GGA-PBEsol run on TiWAlC [P-6m2], on the lattice of HfWAlC finished: phonon-limited basal-plane resistivity at 300 K = 47.34 uOhm cm, phonon-induced electrical resistivity in the c direction at 300 K = 81.44 uOhm cm, conduction-electron mean free path at 300 K = 3.057 nm
GGA-PBEsol run on fcc Pd, (001) in-plane biaxial strain of -3% finished: phonon-limited basal-plane resistivity at 300 K = 8.131 uOhm cm, phonon-induced electrical resistivity in the c direction at 300 K = 7.810 uOhm cm, λ = 0.370, conduction-electron mean free path at 300 K = 7.205 nm; vs measured: unstrained Pd (Fm-3m): resistivity 10.8 μΩ cm (bulk value); unstrained Pd (fcc, Fm-3m): resistivity 10.8 μΩ cm (273 K)
GGA-PBEsol run on rutile IrO2, (001) in-plane biaxial strain of -2.4% finished: phonon-limited basal-plane resistivity at 300 K = 6.348 uOhm cm, phonon-induced electrical resistivity in the c direction at 300 K = 9.661 uOhm cm, λ = 0.151, conduction-electron mean free path at 300 K = 17.90 nm; vs measured: unstrained IrO2 (rutile, P42/mnm): resistivity 28 μΩ cm (single crystal, in the basal plane, 300 K, resistivity), resistivity 49 μΩ cm (single crystal, along c, 300 K, resistivity)
GGA-PBEsol run on hexagonal TaB2, P = 2 GPa finished: phonon-limited basal-plane resistivity at 300 K = 9.187 uOhm cm, phonon-induced electrical resistivity in the c direction at 300 K = 9.076 uOhm cm, λ = 0.844, conduction-electron mean free path at 300 K = 6.845 nm; vs measured: TaB2 (P6/mmm) at ambient pressure: resistivity 14 μΩ cm, resistivity 14 μΩ cm (295 K, handbook value)
GGA-PBEsol run on W3Mo [P42/mmc] finished: phonon-limited basal-plane resistivity at 300 K = 15.29 uOhm cm, phonon-induced electrical resistivity in the c direction at 300 K = 14.80 uOhm cm, λ = 0.289, conduction-electron mean free path at 300 K = 9.747 nm
r²SCAN run on Be [P6_3/mmc, hexagonal], ε_[0001] = -1.2%, uniaxial finished: phonon-limited basal-plane resistivity at 300 K = 2.804 uOhm cm, phonon-induced electrical resistivity in the c direction at 300 K = 3.690 uOhm cm, λ = 0.172, conduction-electron mean free path at 300 K = 67.55 nm; vs measured: unstrained Be (P63/mmc): resistivity 3.12 μΩ cm (in the basal plane, 298 K), electron–phonon coupling constant 0.24 (crystalline state); unstrained Be (α, hcp, P63/mmc): resistivity 3.54 μΩ cm (along c, 298 K)
GGA-PBEsol run on AlNaSi [P4/nmm, tetragonal], (001) in-plane biaxial strain of -1% (remark: doubtful) finished: phonon-limited basal-plane resistivity at 300 K = 72.91 uOhm cm, phonon-induced electrical resistivity in the c direction at 300 K = 1872 uOhm cm, λ = 0.308, conduction-electron mean free path at 300 K = 7.052 nm; vs measured: unstrained AlNaSi (tetragonal anti-PbFCl type, P4/nmm): resistivity 1660 μΩ cm (in the basal plane, 300 K, electrical transport), resistivity 19700 μΩ cm (along c, 300 K, electrical transport)
GGA-PBEsol run on body-centered cubic Rb, under biaxial strain of +2.4% in the (111) plane, other dimensions fixed finished: phonon-limited basal-plane resistivity at 300 K = 18.07 uOhm cm, phonon-induced electrical resistivity in the c direction at 300 K = 16.78 uOhm cm, λ = 0.204, conduction-electron mean free path at 300 K = 15.28 nm; vs measured: unstrained Rb (bcc, Im-3m): resistivity 12.1 μΩ cm, resistivity 13.1 μΩ cm (298 K)